Calculated properties

| crystal | symmetry | case | functional | remark | result | experiment |
|---|---|---|---|---|---|---|
| Sn<sub>2</sub>Ge<sub>2</sub>SeTe<sub>3</sub> | R3m, #160 | Li<sub>Ge</sub> (next to 3 Se and 3 Te), 1 in every 8 substituted | PBEsol | - | calculated energy gap between occupied and unoccupied states 0.000 eV | - |
| Pt<sub>2</sub>Pd | I4/mmm, #139 | - | optB88-vdW | - | electronic density of states near the Fermi level (within about 0.4 eV) 1.545 states/eV per atom | - |
| AlBP<sub>2</sub> (100) surface | Pmn2<sub>1</sub>, #31 | 8.6 Å thick | HISS | - | E<sub>vac</sub> − E<sub>VBM</sub> 6.08 eV | - |
| AuCuIn<sub>2</sub>Sn<sub>4</sub> | P3m1, #156 | Cu<sub>Sn</sub><sup>0</sup> (next to 3 Au and 3 In), simulation box of 32 atoms | r²SCAN+SOC | - | electronic density of states near the Fermi level (within about 0.4 eV) 0.447 states/eV per atom | - |
| ZrMoCN | P3, #143 | Va<sub>Mo</sub><sup>0</sup> (6-fold site), 36-atom cell, chemical potentials of the pure elements | MS1 | doubtful: it includes the strain energy of another functional's geometry | ΔE<sub>f</sub> 2.25 eV | - |
| SiO<sub>2</sub> | P1, #1 | - | PBEsol | - | CBM effective mass 0.59 m0 | SiO2 (amorphous): electron mass 0.5 m_e (film, tunnelling effective mass, thermally grown thin oxide, Fowler-Nordheim tunnelling) |
| Au<sub>2</sub>Cu<sub>3</sub>InSn<sub>6</sub> | R-3, #148 | In<sub>Au</sub><sup>0</sup>, simulation box of 24 atoms | r2SCAN | - | electronic density of states near the Fermi level (within about 0.4 eV) 0.370 states/eV per atom | - |
| CoPtSe<sub>4</sub> | - | Se<sub>Co</sub><sup>0</sup> in a sheet, 36-atom cell, chemical potentials of the pure elements | PBEsol | - | ΔE<sub>f</sub> 1.02 eV | - |
| SrCaSCl<sub>2</sub> | P2/m, #10 | - | vdW-DF-C09 | - | CBM effective mass 0.68 m0 | - |
| HfTa<sub>3</sub>C<sub>4</sub> | Cmmm, #65 | - | TM | - | electronic density of states near the Fermi level (within about 0.4 eV) 0.287 states/eV per atom | - |
| La<sub>2</sub>RuN<sub>3</sub> | Immm, #71 | Va<sub>N</sub><sup>0</sup> (next to 2 Ru), simulation box of 30 atoms | BLYP | - | electronic density of states near the Fermi level (within about 0.4 eV) 0.559 states/eV per atom | - |
| beta-NaFeO2-type CdGeN<sub>2</sub> (010) surface | - | 10.3 Å thick | HSE06 | - | E<sub>vac</sub> − E<sub>VBM</sub> 6.34 eV | - |
| Mg<sub>3</sub>Hf<sub>3</sub>Zr | P6<sub>3</sub>/m, #176 | Va<sub>Zr</sub><sup>0</sup>, 28-atom cell, chemical potentials of the pure elements | PBEsol | - | ΔE<sub>f</sub> 2.67 eV | - |
| Sr<sub>4</sub>Cu<sub>3</sub>Ga | Pmm2, #25 | Va<sub>Sr</sub><sup>0</sup> (next to 6 Cu, 1 Ga and 6 Sr), simulation box of 32 atoms | vdW-DF3-opt1 | - | electronic density of states near the Fermi level (within about 0.4 eV) 0.663 states/eV per atom | - |
| PbSnO<sub>3</sub> (11-20) surface | R-3, #148 | 5.5 Å thick | HSE06 | - | calculated band gap E<sub>g</sub> 4.06 eV | bulk PbSnO3 (Fd-3m): band gap 2.8 eV (powder, UV-vis diffuse reflectance) |
| Ca<sub>3</sub>Mg<sub>2</sub>Ag (110) surface | P4/mmm, #123 | 5.2 Å thick | PET-OMat-S (machine-learned potential) | - | surface energy per unit area 0.44 J m-2 | - |
| SrPt<sub>2</sub>CuSi<sub>2</sub> (10-10) surface | P-3m1, #164 | 14.4 Å thick | r2SCAN | - | surface energy per unit area 1.64 J m-2 | - |
| Ba2As | Fm-3m | neutral As vacancy, 24-atom cell | r2SCAN | - | electronic density of states near the Fermi level (within about 0.4 eV) 0.775 states/eV per atom | - |
| Cd<sub>4</sub>HgS<sub>2</sub>Se<sub>3</sub> (11-20) surface | R3m, #160 | 6.4 Å thick | BLYP | - | electron affinity χ 3.86 eV | - |
| Ag2HgSnSSe3 | Cm, monoclinic | Au dopant on a Hg site (Au_{Hg}), 1 of 4 replaced | r2SCAN | - | substitutional energy 1.04 eV | - |
| In5PAs4 | I4/mmm | - | r2SCAN | - | electronic density of states near the Fermi level (within about 0.2 eV) 0.505 states/eV per atom | - |
| Al<sub>5</sub>NP<sub>4</sub> | I-4, #82 | Va<sub>P</sub><sup>0</sup>, simulation box of 30 atoms | PBEsol | - | total spin moment m<sub>s</sub> of the cell 0.997 μB; highest spin moment of any atom 0.053 μB | - |
| Cu<sub>3</sub>Al | Pmmn, #59 | Na<sub>Al</sub>, 12.5% Na doping | r²SCAN+D3(BJ)-ATM | - | electronic density of states near the Fermi level (within about 0.4 eV) 0.289 states/eV per atom | - |
| Sc<sub>2</sub>NiIn<sub>2</sub>Sn<sub>4</sub> (100) surface | Cmmm, #65 | 8.5 Å thick | PET-MAD-S 1.6 (machine-learned potential) | - | surface energy per unit area 0.97 J m-2 | - |